crystal	space group	system	method	remark	result	observed
InP	P-6m2	-	PET-OMat-S (machine-learned potential)	-	GH 18.36 GPa; E_VRH 50.15 GPa; energy difference ΔE with respect to the wurtzite phase 387.5 meV atom⁻¹	InP (F-43m): shear modulus = 34 GPa, Young's modulus = 89 GPa
MoK2Cl3Br3	R3m, #160	-	PET-OMat-S (machine-learned potential)	-	cell volume per atom 31.0 Å^3/atom	-
nickel phosphorus trisulfide	C2/m, #12	-	HSE06 hybrid DFT	not the ground state	max. atomic spin moment ms 1.481 Bohr magnetons	ordered moment = 1.05 μB (monoclinic layered honeycomb, for Ni, quoted from earlier experiment)
Cd2Mg2SeTe3	Fmm2, #42	(001) biaxial strain, ε = +2.4%	DFT (PBEsol)	doubtful	static k value 9.7	-
Ti4Si3Ge	P2/m, #10	(001) biaxial strain, ε = +1.2%	DFT (PBEsol)	-	maximum distance from Ge to its first-shell neighbors 2.996 Å; strain along the (001) plane normal -1.057 %	-
niobium pentoxide	Pmm2, #25	-	DFT (PBEsol)	-	calculated smallest valence-to-conduction band gap at the same k-point 2.092 eV	Nb2O5 (orthorhombic T-phase, Pbam): band gap = 3.42 eV (powder, UV-vis spectroscopy)
In3AlAs4	P-43m, #215	[110], [001] shear strain component = +3%	LAK	-	calculated bandgap energy 0.81 eV	-
SiO2	C2	-	non-SCC DFTB (tight binding)	-	cell volume per atom 16.2 Å^3/atom	SiO2 (P3221): volume = 12.54 Å³/atom (diffraction)
Ni4GeSi3	Pmc21	-	DFT (PBEsol)	-	calculated bandgap energy 0.00 eV	-
Ge5SiN8	I-4, #82	(001) biaxial strain, ε = -1%	DFT (PBEsol)	-	strain energy per atom 1.747 meV atom⁻¹; avg. in-plane stress (+ = tension) -2.539 GPa	-
HfGeSiSe6	P2, #3	-	MACE-MPA-0 (machine-learned potential)	-	cell volume per atom 38.8 Å^3/atom	-
G-phase Fe16Ta6Si7	Fm-3m, #225	-	DFT (PBE)	-	magnetization M 0.00 μB/atom	-